Calculated properties

Sc4Hf2TlIn in #123, (1,1) superlattice by DFT-LDA (remark: doubtful: it includes the strain energy of another functional's geometry) -> E_f -0.21 eV atom⁻¹
Zn2HfSnO6 in #146, (1,1) superlattice by optB86b-vdW+U -> electron effective mass m* 0.30 m_0
SrAgBiSe3 in P21/m by DFT (PBEsol) -> E_f -0.85 eV atom⁻¹
tungsten diboride in #166 by RPA@r2SCAN -> E_f -0.32 eV atom⁻¹
SrLiCuO2 in #74, (1,1) superlattice by r2SCAN meta-GGA (remark: doubtful: two programs disagree under PBEsol) -> electron effective mass m* 0.92 m_0
HfPdNiGa in #216 by HSE06 hybrid DFT -> theoretical band-gap energy 0.00 eV
Sr2BiBr in #166 by HSE06 hybrid DFT -> theoretical band-gap energy 1.19 eV
Ni2Au in #164 by DFT-LDA -> theoretical band-gap energy 0.00 eV
ZrTiIr4Cu2 in P4/mmm, 1 + 1 superlattice by r2SCAN meta-GGA -> E_f -0.59 eV atom⁻¹
Rb2ZrI3Br3 in #160, (1,1) superlattice by HSE06 hybrid DFT -> theoretical band-gap energy 2.98 eV
Zr2TaVN2 in #99 by DFT (PBEsol) -> E_f -1.33 eV atom⁻¹
MnMoIr6 in #187, (1,1) superlattice by PET-OMat-S (machine-learned potential) -> Debye characteristic temperature from elastic data 377.8 K
Hf2CTe in #160 by MACE-MPA-0 (machine-learned potential) -> incompressibility 155 GPa
Ta3Te in #223 by HSEsol -> volume per atom 17.8 Å^3/atom
V4Mo2MnFe in #25 by HISS -> N(E) within ~0.4 eV of EF 0.334 states/eV per atom
HfZrCu2Ga2 in P-3m1, 1 + 1 superlattice by MACE-MPA-0 (machine-learned potential) -> E_f -0.43 eV atom⁻¹
ordered Si0.5Ge0.5S2 in #82, (1,1) superlattice by r2SCAN meta-GGA -> volume per atom 23.2 Å^3/atom
Fe2ZnSi in P4/mmm by r2SCAN meta-GGA -> magnetic moment per atom 0.99 μB per atom
Heusler NbCo2Ga by DFT (PBEsol) -> volume per atom 12.7 Å^3/atom; vs measured: volume = 13.17 Å³/atom (diffraction)
Li2Au2Ni in #59, (2,2) superlattice by DFT (PBEsol) -> spin polarisation of the electronic states near the Fermi level -21.24 %
FrKAg2Te2 in #164 by DFT (PBEsol) -> electron effective mass m* 0.06 m_0
ZrNi2Ge2 in I4/mmm by WC (remark: doubtful: it includes the strain energy of another functional's geometry) -> E_f -0.62 eV atom⁻¹
CaCo2Ga2 in #70 by MACE-MPA-0 (machine-learned potential) -> maximum zone-centre phonon frequency ω_max of the modelled cell 271.4 cm⁻¹
CsGdSeS in #10, (1,1) superlattice by MACE-MPA-0+D3(BJ) (machine-learned potential) -> volume per atom 30.9 Å^3/atom
SiGeSe2S2 in P1, 1 + 1 superlattice by HSE06+D3 -> mean interatomic distance between selenium and its 2 nearest neighbouring atoms 2.312 Å
Mg2Sn2SbPAs2 in #1, (1,1) superlattice by r2SCAN meta-GGA -> electron effective mass m* 0.10 m_0
Ti2MoRu4Ag in #123 by PET-MAD-S 1.6 (machine-learned potential) -> E_f -0.29 eV atom⁻¹
boron monoselenide, 2D sheet, bilayer, one layer rotated by 180°, Se directly above Se by DFT-LDA -> adhesion energy between the two layers 0.059 J/m²
Hf2MnIr in Fm-3m by DFT (PBEsol) -> N(E) within ~0.4 eV of EF 0.408 states/eV per atom
VZnAl2 in I-4m2 by WC -> theoretical band-gap energy 0.00 eV
CaAuBi in #186 by DFT (PBEsol) -> E_f -0.72 eV atom⁻¹
PdNi3 in P63/mmc by DFT (PBEsol) -> magnetic moment per atom 0.57 μB per atom; vs measured: Ni0.75Pd0.25 (alloy, Fm-3m): saturation moment per atom = 0.59 μB